DFT results

HSE run on AlInGa4P2As4 (C222) finished: ΔEf = -0.5 eV per atom
vdW-DF3-opt1 run on titanium copper silicide (Ti3Cu4Si2) (P-62m) finished: N(E) within ~0.2 eV of EF = 0.475 states/eV per atom
GGA-PBEsol run on tantalum vanadium nitride (TaV2N) (C2/m) (remark: without LO-TO splitting) finished: maximum zone-center phonon frequency (no LO-TO splitting) = 724 cm-1
GGA-PBEsol run on gold aluminum sulfide (AuAlS2) (I-42d) finished: volume per atom = 20 Å³ per atom
r²SCAN run on Zn2TeSe (Cm), +0.8% biaxial strain in the (001) plane finished: volume per atom = 30 Å³ per atom
GGA-PBEsol run on cadmium zinc sulfide (Cd6ZnS7) (R3m) (remark: without LO-TO splitting) finished: maximum zone-center phonon frequency (no LO-TO splitting) = 322 cm-1
GGA-PBEsol run on Ti-Mo-Cu compound Ti3Mo2Cu (P4/mmm) finished: N(E) within ~0.2 eV of EF = 1.092 states/eV per atom, orientationally averaged unscreened plasma frequency = 5.058 eV, ab-plane unscreened plasma frequency = 5.493 eV, Drude ħω_p (c-axis component) = 4.053 eV, ⟨ρλ⟩ (orientational average) = 7.696 10⁻¹⁶ Ω m², (ρλ)_ab = 6.517 10⁻¹⁶ Ω m²
r2SCAN+rVV10 run on beta-Si3N4 (P6_3/m), under an applied pressure of 6 GPa finished: volume per atom = 10 Å³ per atom; vs measured: Si3N4 (P63/m) at ambient pressure: volume 10.42 Å³/atom (diffraction)